Ba4SiGe (No. 166)
functional: r²SCAN50
remark: doubtful
computed largest energy gap near the Fermi level: 2.084 eV

AgBC4N4 (silver tetracyanoborate) (No. 215), Co replacing Ag (Co(Ag)), site fraction 1/4
functional: r²SCAN+rVV10
remark: doubtful: the run may have ended in a false, metastable or unconverged electronic or spin state
computed largest energy gap near the Fermi level: 1.831 eV
computed E_gap (HOMO-LUMO): 0.000 eV

BaPdTe (No. 194), Sr replacing Ba (Sr(Ba)), site fraction 1/8
functional: HSE06
computed largest energy gap near the Fermi level: 0.565 eV
computed E_gap (HOMO-LUMO): 0.565 eV

Pb4Sn3Te7 (No. 2), neutral interstitial O atom (O(i)), supercell size: 28 atoms
functional: LDA
computed largest energy gap near the Fermi level: 0.379 eV
computed E_gap (HOMO-LUMO): 0.000 eV

Li2TaNbO6 (Pmm2)
functional: HSE06
computed largest energy gap near the Fermi level: 3.428 eV
computed E_gap (HOMO-LUMO): 3.428 eV

NaGdSe2 (R-3m), S substituting for Se, 25% S
functional: HSE06
computed largest energy gap near the Fermi level: 2.321 eV
computed E_gap (HOMO-LUMO): 2.321 eV
total spin moment m_s of the cell: 14 μB
largest on-site spin moment: 7.029 μB

half-Heusler NbIrGe, neutral Ge vacancy (V(Ge)), supercell size: 48 atoms
functional: r²SCAN+D3(BJ)
computed largest energy gap near the Fermi level: 0.247 eV
computed E_gap (HOMO-LUMO): 0.000 eV

HgO (C2/c)
functional: HSE06+D3(BJ)
computed largest energy gap near the Fermi level: 2.546 eV
computed E_gap (HOMO-LUMO): 2.546 eV
experiment: HgO (Pnma): band gap = 2.2 eV

Zn2TiO4 (zinc orthotitanate) (No. 74)
functional: HSE06
computed largest energy gap near the Fermi level: 3.130 eV
computed E_gap (HOMO-LUMO): 3.130 eV
experiment: Zn2TiO4 (cubic inverse spinel, Fd-3m): optical gap = 3.44 eV (direct Tauc plot, phase assigned within multiphase powder, diffuse reflectance Tauc plot)

BeCdSe2 (No. 33), Bi replacing Se (Bi(Se)) (site 1 of 2), site fraction 1/16
functional: DD-r²SCANH
remark: doubtful
computed largest energy gap near the Fermi level: 1.166 eV

In6SSe8 (No. 8)
functional: HSE06+D3(BJ)
computed largest energy gap near the Fermi level: 1.264 eV
computed E_gap (HOMO-LUMO): 1.264 eV

tetragonal LaVO4 (I41/amd), Er substituting for La, 1 in 6
functional: r2SCAN
remark: doubtful
computed largest energy gap near the Fermi level: 2.609 eV
experiment: LaVO4 (P21/c): optical gap = 3.4 eV (roughly, from a Tauc plot that assumes an indirect gap, at room temperature, by diffuse reflectance, on a polycrystal)

Ti3SiO8 (No. 6), Bi replacing Ti (Bi(Ti)) (site 3 of 3), site fraction 1/6
functional: r²SCAN+D3(BJ)-ATM
remark: doubtful: it relaxed to a cell whose proportions differ from the given one's by over 8%
computed largest energy gap near the Fermi level: 1.203 eV
computed E_gap (HOMO-LUMO): 0.289 eV

Mg3S2Se (No. 9), neutral S vacancy (V(S)) (site 1 of 2), supercell size: 72 atoms
functional: HSE06
computed largest energy gap near the Fermi level: 2.872 eV
computed E_gap (HOMO-LUMO): 2.872 eV

Re2SSe2Te (No. 2), Cr replacing Re (Cr(Re)) (next to 3 Re, 1 S, 3 Se and 2 Te), site fraction 1/12
functional: HSE06+D3(BJ)
computed largest energy gap near the Fermi level: 0.529 eV
computed E_gap (HOMO-LUMO): 0.529 eV
total spin moment m_s of the cell: 1 μB
largest on-site spin moment: 2.496 μB

CdCoC2O6 (No. 148), neutral Cd on the Co site (Cd(Co)), supercell size: 40 atoms
functional: LC-ωPBE
remark: doubtful
computed largest energy gap near the Fermi level: 10.07 eV

Ga8PAs5Sb2 (No. 25)
functional: LC-ωPBE
computed largest energy gap near the Fermi level: 5.395 eV
computed E_gap (HOMO-LUMO): 5.395 eV

Fr4ClBr3 (No. 221), S replacing Br (S(Br)), site fraction 1/12
functional: HSE06
computed largest energy gap near the Fermi level: 2.221 eV
computed E_gap (HOMO-LUMO): 1.808 eV
total spin moment m_s of the cell: 1 μB

MgCdZn2O4 (No. 111), neutral Zn vacancy (V(Zn)), supercell size: 32 atoms
functional: HSE06
computed largest energy gap near the Fermi level: 1.660 eV
total spin moment m_s of the cell: 2 μB
largest on-site spin moment: 0.410 μB

Ge2Bi3SbTe8 (P1)
functional: N12-SX
computed largest energy gap near the Fermi level: 0.955 eV
computed E_gap (HOMO-LUMO): 0.955 eV

Ge47Se (No. 5)
functional: rev-vdW-DF2
computed largest energy gap near the Fermi level: 0.281 eV
computed E_gap (HOMO-LUMO): 0.000 eV

Mg2CdZnS4 (No. 156), Al replacing Cd (Al(Cd)) (site 2 of 2), site fraction 1/6
functional: HSE06
computed largest energy gap near the Fermi level: 2.317 eV
computed E_gap (HOMO-LUMO): 0.000 eV

Rb2HfClBr5 (No. 107)
functional: DD-PBE0
computed largest energy gap near the Fermi level: 5.865 eV
computed E_gap (HOMO-LUMO): 5.865 eV

calcium carbide-III (No. 12), Si replacing C (Si(C)) (4-fold site), site fraction 1/48
functional: revPBE0
computed largest energy gap near the Fermi level: 2.981 eV
computed E_gap (HOMO-LUMO): 2.981 eV